Calculated properties

When c-boron monophosphide is calculated with DFT (PBEsol), the volume per atom is 11.5 A^3/atom. Measurements on BP (F-43m) find a volume of 11.77 Å³/atom (diffraction). When tetragonal ordered LiBr<sub>0.5</sub>Cl<sub>0.5</sub> in P4/mmm, no. 123 is calculated with LAK, the volume per atom is 18.9 A^3/atom. When rhombohedral ordered Ga<sub>0.5</sub>Al<sub>0.5</sub>N in R-3m, no. 166 ((11-20) plane strained biaxially by +2%) is calculated with DFT (PBEsol), the volume per atom is 9.2 A^3/atom. We ran PET-OMat-S (machine-learned potential) on gallium monoarsenide (under 6 GPa pressure) and found that its volume per atom is 21.9 A^3/atom. Experiment gives GaAs (F-43m) at ambient pressure a volume of 22.59 Å³/atom (diffraction).